First-principles data

At the HSE (33% exact exchange) defect energies in mass action level, ZnTe:As (N_As = 10^17.5 cm⁻³, T_growth = 320 °C, anion share = 0) shows a base-10 logarithm of the hole concentration per cm³ of 17.41, a decimal logarithm of the solubility in atoms per cubic centimetre of 17.02 and a thermodynamic supersaturation of 0.110 eV.
At the NEVPT2 level, AlGe₂NaO₆ clinopyroxene shows a ⁴A2→⁴T2 transition energy of Cr³⁺ of 1.94 eV and a Cr(III) ⁴T1(F) vertical excitation energy of 2.93 eV.
According to r²SCAN, the (100) BaLiPtSr surface (F4̄3m) has a surface energy σ of 0.10 J/m^2.
At the HSE level, BrScSe (Pmmn) shows a calculated energy band gap of 2.31 eV.
At the B3LYP-D3(BJ) energies with OrbMol vibrations in transition-state theory level, TMS–N(CC(F)(F)F)CC(F)(F)F (225 °C) shows a log10 of the oxide selectivity of 6.36.
According to r²SCAN, CdTe: CdTe with 1 In and 1 P added, and 1 Cd and 2 Te removed, in charge state −2, structure bced7d has an energy change from the start of -0.03 eV.
According to Quantum ESPRESSO (PBE, unrelaxed), TiRe (B₂) for Re richness = 0.1 has a {100} facet exposure percentage of 85.1 % and a mean work function ⟨φ⟩ of 3.67 eV.
According to DD-RSH-CAM with spin-orbit coupling, InO₄Sb (Cmmm) has a calculated energy band gap of 3.89 eV.
According to r²SCAN+rVV10, the (101) S₂Sr surface (I4/mcm) has a surface energy σ of 0.75 J/m^2.
At the r²SCAN+rVV10 level, AlB2-type Al₂Th shows a density of 6.80 g/cm3, an energy relative to competing phases of -56 meV atom⁻¹, an atomisation energy per atom of 5.13 eV/atom and an electronic density of states at the Fermi level N(EF) of 0.16 per eV per atom. Experiment gives it a density of 6.84 g/cm³ (AlB2 type, powder, experimental density).
At the GGA-PBE level, BaPb₂Y₃ (P4/nmm) shows a formation energy per atom of -0.46 eV/atom.
According to r²SCAN+rVV10, the (101̄2) PoSc surface (P6₃/mmc) has a work function φ of 3.16 eV.
At the HSE level, Bi₂Cl₉Cs₃ (P3̄m1) shows a calculated Eg (direct) of 3.84 eV. In experiments on Bi2Cl9Cs3 (Pnma), the smallest direct gap is 4.42 eV (295 K, continuum onset).
At the r²SCAN level, h-PRuZr (P6̄2m) shows a formation energy per atom of -1.20 eV/atom.
At the r²SCAN level, IrSiZr (Pnma) shows a magnetization M of 0.00 Bohr magnetons per atom.
According to r²SCAN, GePdTi (Pnma) has a formation energy per atom of -0.73 eV/atom.